Mn5Pt (space group Cmmm), +2.25% shear strain between [001] and [100]
functional: HSE06
remark: doubtful: the result may have an error that comes from the set-up or the analysis
largest spin moment on one atom: 3.983 μB

lanthanum ferrite (space group #74)
functional: PBEsol
largest spin moment on one atom: 3.599 μB
observed: LaFeO3 (Pnma): ordered moment 4.65 μB (for Fe, 43 K, neutron powder diffraction)

Ag2CoSnS4 (space group I-4), +1% biaxial strain in the (001) plane, other dimensions held
functional: r2SCAN+rVV10
largest spin moment on one atom: 2.371 μB

rutile VO2 (space group P42/mnm), +1.2% uniaxial strain along [110]
functional: HSE06
largest spin moment on one atom: 1.024 μB

CdLa2MnO6 (space group R-3)
functional: r²SCAN
largest spin moment on one atom: 2.647 μB

Li2MnCl4 (space group #121), (001)-plane biaxial strain: +0.8%
functional: r²SCAN
largest spin moment on one atom: 4.278 μB

RuTi2O6 (space group #149)
functional: HSE03
largest spin moment on one atom: 1.440 μB

Na2ZnMnCl6 (space group R3)
functional: DD-r2SCANH
largest spin moment on one atom: 4.601 μB

manganese triiodide (space group #193), magnetic moments in a 90° spiral
functional: rev-vdW-DF2
largest spin moment on one atom: 3.637 μB
energy relative to the parallel start: 19.85 meV per Mn atom

Zn2CrO4 (space group #15)
functional: BLYP
largest spin moment on one atom: 1.740 μB

Ge2MnSe4 (space group #12), ↑↑↓
functional: LDA (VWN)
largest spin moment on one atom: 3.017 μB

ZrMnTe4 (space group #164), at the lattice parameters of TiMnTe4
functional: HSE06
largest spin moment on one atom: 3.877 μB